DFT results

the calcium cadmium phosphide CaCd₂P₂ (P3̄m1, No. 164) was studied in r2SCAN+rVV10, where its mass density equals 4.91 g/cm^3, its energy relative to the most stable decomposition products equals -111 meV atom⁻¹ and its cohesion energy equals 3.11 eV/atom. Measurements on it find a density of 4.87 g/cm³ (CaAl2Si2 type, X-ray density, X-ray diffraction).
Within r²SCAN, the magnesium nickel phosphide Mg₃Ni₂₀P₆ (Fm3̄m, No. 225) is found to have a cell volume per atom of 11 Å³ per atom.
Within HSE06, wolframite-type MgMoO4 (P2/c) is found to have a calculated bandgap energy of 4.1 eV. Experiment gives MgMoO4 (C2/m) a band gap of 4.97 eV (single crystal, optical absorption edge).
Within r²SCAN, the iridium aluminum silicide IrAlSi (F4̄3m, No. 216) is found to have a net magnetic moment μ of 0.0 μB/atom.
the lithium bismuth magnesium oxide LiBiMgO₄ (Imma, No. 74) was studied in r²SCAN, where its mass density equals 5.91 g/cm^3, its energy relative to the most stable decomposition products equals 12 meV atom⁻¹ and its cohesion energy equals 4.22 eV/atom.
KLaCdAs2 (Cmc21) was studied in r2SCAN+rVV10, where its formation energy from the elements equals -0.9 eV/atom.
Within r2SCAN+rVV10, PbGeO₃ (R3̄, No. 148) is found to have an average electron effective mass of 0.92 m0.
Within HSE06 with spin-orbit coupling, CuLaGeTe₃ (Cmcm, No. 63) is found to have a calculated bandgap energy of 0.9 eV.
Within r2SCAN+rVV10, bcc Sb is found to have a cell volume per atom of 27 Å³ per atom. As measured, Sb (R-3m) has a volume of 30.14 Å³/atom (diffraction).
Within PBEsol with the coupling to phonons, Zr2CS MAX phase (P63/mmc) is found to have an electronic specific heat coefficient γ of 1.73 mJ/(mol K²).
Within an independent-particle absorption spectrum (r2SCAN+rVV10, shifted to HSE06's gap), AlNbN2 (P63/mmc) is found to have a refractive-index anisotropy at 589 nm of 1.154, a n(589 nm) of 3.80 and a calculated optical absorption edge minus bandgap of 0.52 eV.
Within r²SCAN, the calcium nickel arsenide CaNi₂As₂ (I4/mmm, No. 139) is found to have a degree of current spin polarization (negative when minority-spin dominated) of 0.0 %, a min. plasma freq. over all directions of 4.34 eV, a largest principal plasma frequency of 5.75 eV, a ρ × λ of 12.2 10⁻¹⁶ Ω m², a ρλ along the best axis of 9.5 10⁻¹⁶ Ω m² and a highest ρλ among the transport axes of 14.3 10⁻¹⁶ Ω m².
TaLaON₂ (I2₁2₁2₁, No. 24) was studied in HSE06, where its calculated bandgap energy equals 1.8 eV. Experimentally, TaLaON2 (monoclinic perovskite, C2/m) has a band gap of 1.95 eV (powder, UV-vis diffuse reflectance).
Within r²SCAN, intermetallic TiPd₅Cd₂ (I4/mmm, No. 139) is found to have a net magnetic moment μ of 0.0 μB/atom.
RbCl (F-43m) was studied in PBEsol, where its cell volume per atom equals 48 Å³ per atom. When RbCl (Fm-3m) is measured, the volume is 35.63 Å³/atom (diffraction).
Within optB86b-vdW, hexagonal K₃Sb is found to have a mass density of 2.38 g/cm^3. Experiment gives it a density of 2.36 g/cm³ (hexagonal, X-ray density).
the rubidium sodium copper oxide RbNa₂CuO₂ (I4/mmm, No. 139) was studied in DD-r2SCANH with spin-orbit coupling, where its minimum direct energy gap less the fundamental gap with the dielectric-dependent hybrid DD-r²SCANH equals 0.46 eV.
the manganese selenide MnSe (P6₃/mmc, No. 194) was studied in HSE06, where its calculated direct gap Eg^dir equals 2.88 eV. In experiments on MnSe (F-43m), the band gap is 3.4 eV (film).
Within r²SCAN, AgTeS (P2₁3, No. 198) is found to have a solar absorptivity of a planar surface of 59 % and a light transmittance τv of a layer of thickness 200 nm under daylight illumination of 1 %.
Li2PdPtH2 (P4/mmm) was studied in r²SCAN, where its electrical resistivity at 300 K equals 4 μΩ cm.
SrB4O7 (Pmn21) was studied in r2SCAN+rVV10, where its net magnetic moment μ equals 0.0 μB/atom.
MgSiF₆ (Fm3̄m, No. 225) was studied in r²SCAN, where its net magnetic moment μ equals 0.0 μB/atom.
Within r2SCAN+rVV10, Y4HgTe3 (Pm-3m) is found to have a solar absorptivity of a planar surface of 53 % and a plasmonic FOM (−Re ε/Im ε) at 800 nm of 0.54.
Tb4MgO4Cl6 (P-3m1) was studied in r²SCAN, where its cell volume per atom equals 21 Å³ per atom.
PbB₂O₂F₄ (P1, No. 1) was studied in r²SCAN, where its total (electronic + ionic) dielectric constant equals 12.
Within PBEsol, the gold lead antimonide AuPbSb (P6₃/mmc, No. 194) is found to have a cell volume per atom of 26 Å³ per atom.
Within r²SCAN, Na4In2O (Cmmm) is found to have a cell volume per atom of 24 Å³ per atom.
arsenopyrite-type RuSbTe (P2₁/c, No. 14) was studied in r²SCAN (remark: without LO-TO splitting), where its highest phonon wavenumber at q = 0 (without LO–TO splitting) equals 255 cm⁻¹.
the rubidium bromide RbBr₃ (Pnnm, No. 58) was studied in r2SCAN with independent particles and HSE06's gap, where absorption reaches 1 per μm (remark: by direct transitions alone, 0.19 eV above the indirect gap), where its threshold energy hν for an absorption coefficient of 1 per micron equals 3.56 eV.
Ga₃Sr₄GeN₂ (Pm, No. 6) was studied in r2SCAN+rVV10, from the Fermi surface, where its mean plasma energy ħω_p equals 2.49 eV.
AlTaO4 (P2/c) was studied in r2SCAN, of the electrons alone, at long wavelengths, where its refractive index (RI) equals 2.061 and its birefringence equals 0.155.
Within r2SCAN, from the optical spectrum, intermetallic NaAuSn (Pnma, No. 62) is found to have a conduction-electron plasma energy of 4.03 eV.